We ran DFT-PBE on SrPbHf2O6 (Fm-3m) and found that its theoretical minimum direct energy gap is 3.261 eV.
We ran rev-vdW-DF2 on Mg4S2SeTe (P3m1) (-3% biaxial strain in the (0001) plane) and found that its theoretical minimum direct energy gap is 1.027 eV.
When zinc-blende AlAs (+1.5% biaxial strain in (001), no Poisson relaxation) is calculated with PBEsol0, the theoretical minimum direct energy gap is 2.881 eV. Experimentally, unstrained AlAs (zincblende, F-43m) has a smallest direct gap of 3.03 eV (300 K, excitonic gap, high impurity content, photoluminescence).
When demicheleite-(Cl) (BiSCl) (Pnma) (-1.5% uniaxial strain along [010]) is calculated with HSE06@PBE, the theoretical minimum direct energy gap is 2.574 eV. In experiments on unstrained BiSCl (Pnma), the band gap is 1.89 eV (experimental value quoted from Springer Materials).